Simulation summary

Pb4B2O10S (space group P2_1/c) was studied in r2SCAN0, where its average volume per atom equals 14.6 Å^3/atom. In the lab, it shows a volume of 14.55 Å³/atom (294 K, diffraction).

Within r2SCAN, CsTa3O12Se2 (space group P-3m1) is found to have an average volume per atom of 15.8 Å^3/atom. Measurements on CsTa3O12Se2 (P-3m1) find a volume of 15.47 Å³/atom (293 K, diffraction).

Within PBE0, α-MnMoO4 (space group C2/m) is found to have an average volume per atom of 14.4 Å^3/atom. Measurements on it find a volume of 14.23 Å³/atom (diffraction).

Ti5Ge3 (space group P6_3/mcm) was studied in HSE06+D3, where its average volume per atom equals 15.0 Å^3/atom. Experiment gives it a volume of 16.06 Å³/atom (diffraction).

Ta2CoO6 (space group P4_2/mnm) was studied in PBEsol, where its average volume per atom equals 11.3 Å^3/atom. In the lab, it shows a volume of 11.43 Å³/atom (diffraction).

L12 Rh3Ta was studied in r2SCAN+D4, where its average volume per atom equals 14.3 Å^3/atom. Measurements on it find a volume of 14.38 Å³/atom (diffraction).

MnSiO3 (space group P21/c) was studied in PBE+U, where its average volume per atom equals 12.2 Å^3/atom. As measured, it has a volume of 11.39 Å³/atom (diffraction).

Within r2SCAN-L, ThBa3Se7 (space group Imm2) is found to have an average volume per atom of 31.9 Å^3/atom.

Within PBE, KH3Se2O6 (space group Pbcn) is found to have an average volume per atom of 14.9 Å^3/atom.

Within PBE0, B2 YAu (space group Pm-3m) is found to have an average volume per atom of 23.2 Å^3/atom. Experiment gives YAu (Pm-3m) a volume of 22.54 Å³/atom (diffraction).

ilmenite BiNaO3 (space group R-3) was studied in PBE0, where its average volume per atom equals 14.4 Å^3/atom. Measurements on BiNaO3 (R-3) find a volume of 14.31 Å³/atom (diffraction).

Ti5Sr2Ba3O15 (space group C2/m) was studied in optB86b-vdW, where its average volume per atom equals 12.4 Å^3/atom.

La4Ni3O10 (space group Cmce) was studied in r2SCAN+D4, where its average volume per atom equals 12.1 Å^3/atom. Experimentally, it has a volume of 12.16 Å³/atom (diffraction).

Within r2SCAN, Ce15B8N25 (space group R-3c) is found to have an average volume per atom of 12.7 Å^3/atom. In the lab, it shows a volume of 13.38 Å³/atom (diffraction).

Within RPBE, Ir3La (space group R-3m) is found to have an average volume per atom of 19.1 Å^3/atom.

Ni12Yb2P7 (space group P-6) was studied in r2SCAN+rVV10, where its average volume per atom equals 12.0 Å^3/atom. Experimentally, it has a volume of 12.36 Å³/atom (diffraction).